Computed values

Sn2Ge3Te5 (C2/m) by vdW-DF -> cell volume per atom 32.1 A^3/atom
In2GaP3 (P3m1), +0.5% biaxial strain in the (0001) plane by GFN1-xTB (tight binding) -> cell volume per atom 25.0 A^3/atom
Al2GaInP4 (Pm), -1.5% strain applied along the [010] axis by r2SCAN meta-GGA -> cell volume per atom 21.4 A^3/atom
AlNi4As3 (P-6m2), -0.5% strain applied along the [0001] axis by DFT (PBEsol) -> cell volume per atom 13.7 A^3/atom
CaSn2CdO4 (Pm), at 1.5 GPa by DFT-LDA -> cell volume per atom 16.9 A^3/atom
rock-salt yttrium monoselenide (Fm-3m), pressure: 1.5 GPa by SCAN -> cell volume per atom 23.4 A^3/atom [measured: YSe (Fm-3m) at ambient pressure: volume = 23.76 Å³/atom (diffraction)]
magnesium germanium nitride (P3m1), under biaxial strain of +1% in the (0001) plane by PET-OMAD-S (machine-learned potential) -> cell volume per atom 12.2 A^3/atom
tin dioxide (P-3m1) by PBE+D3(BJ) -> cell volume per atom 13.7 A^3/atom [measured: SnO2 (P42/mnm): volume = 11.92 Å³/atom (diffraction)]
rock-salt lead selenide (Fm-3m) by DFT-LDA -> cell volume per atom 27.0 A^3/atom [measured: volume = 28.71 Å³/atom (diffraction)]
Cr2Sr2BaO7 (I4/mmm) by PBE+U -> cell volume per atom 13.1 A^3/atom
V4In2O9 (C2/m) by PBE+U -> cell volume per atom 13.8 A^3/atom
body-centered cubic cobalt by PET-OMat-S (machine-learned potential) -> cell volume per atom 11.0 A^3/atom [measured: Co (Fm-3m): volume = 11.17 Å³/atom (diffraction)]
B2 nickel monoaluminide (Pm-3m) by BLYP -> cell volume per atom 12.6 A^3/atom [measured: volume = 11.96 Å³/atom (diffraction)]
HfZrO4 (Pc) by DFT (PBEsol) -> cell volume per atom 11.1 A^3/atom
Ti2KCP (P4mm) by DFT (PBEsol) -> cell volume per atom 21.5 A^3/atom
NiIrTi2Si2 (Pmn2_1) by r2SCAN meta-GGA -> cell volume per atom 13.8 A^3/atom
Ru6YLaSi4 (Pmmm), under biaxial strain of -3% in the (010) plane by DFT (PBEsol) -> cell volume per atom 15.5 A^3/atom
SnZrHf2S8 (P2/m) by PBE+D3(BJ) -> cell volume per atom 22.0 A^3/atom
In3Cu2 (C2/m), pressure: 7.5 GPa by PET-MAD-S 1.6 (machine-learned potential) -> cell volume per atom 17.5 A^3/atom
ordered AlP0.875As0.125 (Pmm2) by GFN1-xTB (tight binding) -> cell volume per atom 21.4 A^3/atom
InScO3 (R3c) by r2SCAN meta-GGA -> cell volume per atom 12.2 A^3/atom
Ni2RuCoGe4 (Pm), +1.2% strain applied along the [010] axis by SevenNet-0 (machine-learned potential) (remark: doubtful: it relaxed to a cell whose proportions differ from the given one's by over 8%) -> cell volume per atom 13.9 A^3/atom
Zn2PbMgTe4 (P-4m2) by r2SCAN meta-GGA -> cell volume per atom 34.0 A^3/atom
NbW2RuO8 (Cmmm), pressure: 9 GPa by DFT (PBEsol) -> cell volume per atom 10.7 A^3/atom